Computed values

When GeAs (germanium arsenide) (P4/m) (spin polarization neglected) is calculated with r2SCAN, the calculated band gap is 1.63 eV. In the lab, GeAs (monoclinic layered, C2/m) shows a band gap of 0.8 eV (single crystal, 77 K, scanning tunnelling spectroscopy). When Ru2SiS4 (Fd-3m) is calculated with r2SCAN, the density is 5.05 g/cm³, the energy above competing phases is 294 meV/atom and the cohesive energy is 4.57 eV/atom. When Ba$_3$Lu$_4$O$_9$ (R32) is calculated with r2SCAN with independent particles and HSE06's gap, at long wavelengths, the long-wave birefringence by independent particles is 0.036 and the long-wave refractive index by independent particles is 1.96. When KScSi (P4/nmm) is calculated with r2SCAN, the volume is 29.9 Å³/atom.